## AlGaInP3 (#44), (010) surface plane, t_film = 6.0 Å
GGA-PBE results
mean nearest-neighbour distance: 2.410 Å
film thickness (nucleus to nucleus): 4.546 Å
minimum distance between any two atoms: 2.355 Å

## CaH2 (#225), (110) surface plane, t_film = 17.1 Å
DFT-LDA results
electron affinity: 2.76 eV

## wurtzite ZnTe (P63mc), (10-10) surface, 11.1 Å film
PBE+D4 results
electron affinity: 3.34 eV
observed: ZnTe (F-43m): electron affinity 3.53 eV

## BiSbSeTe2 (#11), sheet, 1L
HSE06@PBE results
calculated E_g (direct): 1.546 eV